Simulation summary

ZnSiN2 (P3m1), +3% biaxial strain in the (11-20) plane | PET-MAD-S 1.6 (machine-learned potential) | min. optical phonon freq. at Γ (imag. as negative) 177.2 1/cm
CoAuSn8 (C222) | r²SCAN (remark: doubtful: it includes the strain energy of another functional's geometry) | E_form 0.05 eV per atom
Y3BiO4Se2 (Amm2), -1% biaxial strain in the (010) plane | PET-MAD-S 1.6 (machine-learned potential) | V/N 17.6 Å³ per atom
Mn₂PtNi (Pmmm) | PET-OMat-S (machine-learned potential) | shear modulus (VRH average) 56.26 GPa | Young's modulus (Voigt–Reuss–Hill average) 148.7 GPa | Poisson's ratio from the Hill-averaged bulk and shear moduli 0.321 | polycrystalline longitudinal sound velocity 4.394 km/s | vt (polycrystal) 2.255 km/s | ΘD (elastic) 314.7 K
Ge₃Si (R-3m), +1.5% biaxial strain in the (0001) plane | PET-MAD-S 1.6 (machine-learned potential) (remark: without LO-TO splitting) | highest optical phonon frequency at Γ 462 1/cm
KNa2CrO3 (P42/mnm) | r²SCAN | net spin moment 0.00 μ_B/atom
MgZn3Te4 (Cm) | HSE06@PBE | calculated smallest direct gap 1.970 eV; vs experiment: MgZn3Te4 (alloy, F-43m): band gap = 2.4 eV (UV-vis-NIR transmittance)
GaAlN₂ (Pmc2₁), -1% uniaxial strain along [010] | PBEsol | CBM effective mass 0.25 m_e
zirconium disulfide (ZrS₂), 2D slab | PBE | CBM depth below vacuum 5.26 eV
InGaAl₂N₄ (P3m1), +3% uniaxial strain along [0001], other dimensions held | GW (G₀W₀@PBE) | calculated smallest direct gap 1.744 eV
SnGeSi₂O₈ (Pmmm), +2.4% uniaxial strain along [010], other dimensions held | rSCAN | harmonic average of the effective mass of holes over crystal directions 1.467 m_e | strain energy per atom 8.258 meV per atom | σ (uniaxial, tension positive) 11.98 GPa
Sr₂OsGaO₆ (Fm-3m) | HSEsol (remark: not the ground state) | net spin moment 0.30 μ_B/atom
Ga2SbAs (Pmm2), +2% biaxial strain in the (001) plane | PBE | largest Ga–ligand distance in the first coordination shell 2.721 Å | lattice strain Δd/d0 of the (001) planes -1.715 %
rhombohedral potassium iodate (R3m), started as R3 | r²SCAN (remark: doubtful) | calculated smallest direct gap 2.877 eV; vs experiment: KIO3 (P1): optical gap = 4.02 eV (single crystal, 298 K, optical absorption edge)
Al₄ZrC₄ (P-3m1), +2% uniaxial strain along [1-100] | r²SCAN | density of electronic states g(E) within roughly 0.4 eV on either side of the Fermi level 0.104 states/eV per atom | strain energy per atom 4.531 meV per atom | σ (uniaxial, tension positive) 6.235 GPa
Zr₃CN (R-3), +0.8% uniaxial strain along [0001] | PBEsol | density of electronic states g(E) within roughly 0.2 eV on either side of the Fermi level 0.720 states/eV per atom | strain energy per atom 0.817 meV per atom | σ (uniaxial, tension positive) 2.287 GPa
TaVN (P3m1), on the lattice of TaNbN | r²SCAN | density of electronic states g(E) within roughly 0.2 eV on either side of the Fermi level 0.531 states/eV per atom | mean carrier speed at the Fermi energy 4.226 10⁵ m/s
GeSi₇ (P-43m) | LDA | min. optical phonon freq. at Γ (imag. as negative) 111.4 1/cm
antimony selenide (Sb₂Se₃) (Pnma), +1% uniaxial strain along [010] | PBE+D3(BJ) | a 11.64 Å | unit cell dimension b 4.027 Å | c 11.28 Å | density 6.032 g/cm^3 | average distance from each atom to its closest neighbor 2.693 Å | shortest bond length from Se to its first coordination sphere 2.640 Å; vs experiment: Sb2Se3 (Pnma): a = 11.68 Å (300 K, on the paper's own axes); unstrained Sb2Se3 (orthorhombic, Pnma): density = 5.81 g/cm³ (298 K)
Au₃Cu₂Ag₃ (P-4m2), +3% biaxial strain in the (001) plane | PBE | strain energy per atom 6.958 meV per atom | mean in-plane stress σ∥ (positive = tensile) 1.940 GPa
Pb₂BiNbO₆ (P4/mmm) | PBE | density of electronic states g(E) within roughly 0.2 eV on either side of the Fermi level 0.165 states/eV per atom
tantalum phosphide (TaP) (P-62m) | LDA | E_form -0.39 eV per atom
YSc₂InN₄ (P2/m) | PBE (remark: doubtful) | average high-frequency dielectric constant 10.13 | n_avg (long-wavelength limit, mean over directions) 3.183
titanium orthosilicate (TiSiO₄) (I-4) | PBEsol | min. optical phonon freq. at Γ (imag. as negative) 22.09 1/cm | average high-frequency dielectric constant 2.598 | n_avg (long-wavelength limit, mean over directions) 1.612 | optical anisotropy Δn (ne − no) 0.000
YPt₄B (P6/mmm) | PET-OMat-S (machine-learned potential) | V/N 16.4 Å³ per atom
BiSbTe₂ (P3m1), -2.4% biaxial strain in the (0001) plane | PBE+D3(BJ) | V/N 31.7 Å³ per atom
LiCaP (P-62m) | PBEsol | CBM effective mass 0.35 m_e
cinnabar mercury telluride, +2% biaxial strain in the (0001) plane | PET-OMat-S+D3(BJ) (machine-learned potential) | strain energy per atom 2.258 meV per atom | mean in-plane stress σ∥ (positive = tensile) 0.520 GPa
α-sodium aluminate, +2.4% biaxial strain in the (0001) plane | PBEsol | harmonic average of the effective mass of holes over crystal directions 2.125 m_e
Ni4Cd3Si3 (Pm), +2.4% biaxial strain in the (100) plane, other dimensions held | PBEsol | average distance from each atom to its closest neighbor 2.423 Å | shortest bond length from Cd to its first coordination sphere 2.621 Å | largest Cd–ligand distance in the first coordination shell 3.180 Å
ZnN₄H₈Br₂ (C2/m) | LDA | calculated E_gap 4.29 eV
Ga₆P₅As (Cm) | LDA | calculated smallest direct gap 0.876 eV